Calculated properties

PET-OMAD-S (machine-learned potential) gives Sn$_3$Se$_2$Te (P2/m) (remark: without LO-TO splitting) a highest Γ-point phonon frequency of 147 1/cm.
OFR2 gives DyAgCu$_4$ (F$\bar{4}$3m) (biaxial ε$_∥$ = +2%, (111) plane) a total magnetic moment per atom of 0.80 μB/atom. As measured, unstrained DyAgCu4 (AuBe5 type, F-43m) has a saturation moment per atom of 1.47 μB (polycrystal, 4.2 K, extrapolated to infinite field, Faraday magnetization).
HSE06 hybrid DFT predicts that In4HgTe3 (Cmmm) has a DOS near E$_F$ (about ±0.4 eV) of 0.320 states/eV per atom.
HSE06 hybrid DFT predicts that Co$_7$Ni$_5$ (Pmm2) (+3% uniaxial deformation along [001], cell otherwise fixed) (remark: doubtful: the cell isn't fully relaxed) has a total magnetic moment per atom of 1.63 μB/atom.
DFT (PBEsol) predicts that Ru$_7$Al (Fm$\bar{3}$m) has a DOS near E$_F$ (about ±0.2 eV) of 1.145 states/eV per atom.
DFT (PBEsol) predicts that Gd$_2$CuO$_4$ (I4/mmm) has a mean atomic volume of 12.5 A^3/atom. In the lab, it shows a volume of 12.85 Å³/atom (diffraction).
AM05 gives Hf$_2$PdNi$_3$Al$_2$ (P3m1) a calculated bandgap of 0.00 eV.
HSE06 hybrid DFT gives B$_5$P$_2$Bi$_2$Sb (R3m) a calculated bandgap of 0.65 eV.
RPA@r²SCAN gives RbBeAs (P6$_3$/mmc) a ΔH$_f$ of -0.51 eV per atom.
PET-OMat-S (machine-learned potential) gives Nb7Cr (I4/mmm) a ΔH$_f$ of 0.07 eV per atom.
DFT (PBEsol) gives Ge$_3$Si$_3$C$_2$ (Pmm2) (-3.6% [001] uniaxial strain) an optical reflectivity at a wavelength of 589 nm of 37.89 %, a RI at 589 nm of 4.099, an extinction coefficient k at 589 nm of 0.632, a RI at 193 nm of 1.245 and an extinction coefficient k at 193 nm of 2.894.
DFT (PBEsol) gives SrMg2Ag4 (I4/mmm) (+2% uniaxial strain along [110]) (remark: doubtful) a DOS near E$_F$ (about ±0.2 eV) of 0.339 states/eV per atom.
PET-OMat-S (machine-learned potential) gives Mn$_4$PdPtNi$_4$ (P4/m) a Hill shear modulus of 62.71 GPa, a polycrystalline Young's modulus (Hill) of 165.1 GPa, an elastic tensor component C$_{11}$ of 220.3 GPa, an elastic tensor component C$_{12}$ of 83.21 GPa, an elastic tensor component C$_{13}$ of 139.5 GPa and an elastic tensor component C$_{33}$ of 190.9 GPa.
WC gives Hf$_6$Co$_4$Cu$_5$Au (Amm2) (at a pressure of 16 GPa) a calculated bandgap of 0.00 eV.
r2SCAN meta-GGA predicts that brownmillerite Sr$_2$In$_2$O$_5$ (biaxial ε$_∥$ = -0.8%, (100) plane) has a distance from indium to the furthest atom in its first coordination sphere of 2.275 Å and a strain along the (100) plane normal of 0.848 %.
PET-OMat-S (machine-learned potential) gives Te2SeSO8 (Cm) (+0.5% axial strain in the [010] direction) an E(ε) − E(0) of 0.237 meV atom⁻¹ and a stress along the uniaxial loading direction (positive for tension) of 0.956 GPa.